Benchmark for LaCuW2O8 (P-1)

Volume
- calculated, r2SCAN meta-GGA: 13.6 Å³/atom
- calculated, HSE06 hybrid DFT: 13.7 Å³/atom
- experiment: 13.50 Å³/atom (diffraction)